crystal & symmetry & case & functional & volume [Å³ per atom] & experiment \\
\hline
HfWO5 & I4mm & - & PBEsol & 19.3 & - \\
ZrTa2C3 & C2/c & - & MACE-MPA-0 (machine-learned potential) & 11.7 & - \\
trigonal Al$_{2}$Cu & P$\bar{3}$m1 & - & EAM (force field) & 13.8 & Al2Cu (I4/mcm): volume = 14.96 Å³/atom (diffraction) \\
trigonal Sn$_{3}$Ge$_{5}$ & P3m1 & - & GFN1-xTB (tight binding) & 27.3 & - \\
L10 MnGa & P4/mmm & - & MACE-MPA-0 (machine-learned potential) & 13.8 & - \\
Sn4PbGe5 & R3m & - & GFN1-xTB (tight binding) & 29.3 & - \\
monoclinic Co$_{2}$PtNiSi$_{4}$ & Pm & -1% isotropic strain within the (001) plane & PBEsol & 12.3 & - \\
rhombohedral Co$_{3}$NiGeSi$_{3}$ & R3 & - & PBEsol & 11.0 & - \\
Dion–Jacobson layered perovskite CsCa$_{2}$Nb$_{3}$O$_{10}$ & P4/mmm & - & PBE & 15.0 & - \\
anti-NiAs-type NbN & - & +1% isotropic strain within the (0001) plane & PBE & 10.9 & unstrained NbN (P63/mmc): volume = 10.55 Å³/atom (diffraction) \\
rhombohedral TiNbRu$_{4}$Al$_{2}$ & R$\bar{3}$m & -1% isotropic strain within the (0001) plane & PET-OMat-S (machine-learned potential) & 14.3 & - \\
rhombohedral Al$_{3}$Ga$_{3}$WO$_{12}$ & R3 & pressurized to 3 GPa & LDA & 9.2 & - \\